We ran PET-OMat-S (machine-learned potential) on the Zr-Sn compound Zr3Sn [Fm-3m] and found that its atomic volume is 22.2 A^3/atom. In the lab, Zr3Sn (Pm-3n) shows a volume of 22.31 Å³/atom (diffraction). We ran DFT-r2SCAN on anatase titanium dioxide and found that its atomic volume is 11.5 A^3/atom. In experiments on it, the volume is 11.36 Å³/atom (diffraction). When ordered Si0.5Ge0.5 [P-6m2] (biaxial ε_∥ = -1%, (10-10) plane) is calculated with PET-OMat-S (machine-learned potential), the atomic volume is 21.6 A^3/atom. When Ruddlesden–Popper Li2SrTa2O7 [I4/mmm] is calculated with DFT-PBE, the atomic volume is 12.2 A^3/atom. In experiments on it, the volume is 11.83 Å³/atom (diffraction). We ran SevenNet-0 (machine-learned potential) on barium bismuth tantalum oxide (Ba2BiTaO6) [P4/mmm] and found that its atomic volume is 16.3 A^3/atom. When ordered Mg0.5Cd0.5BC [Pmm2] is calculated with PET-OMat-S (machine-learned potential) (remark: doubtful: it relaxed to a cell whose proportions differ from the given one's by over 8%), the atomic volume is 12.2 A^3/atom. When palladium rhenium telluride (PdReTe4) [P-3m1] (under 6 GPa) is calculated with rev-vdW-DF2, the atomic volume is 23.2 A^3/atom. When ordered SrZr0.5Ti0.5O3 [I4/m] (uniaxial [001] strain of +1%) is calculated with DFT-PBEsol, the atomic volume is 12.8 A^3/atom.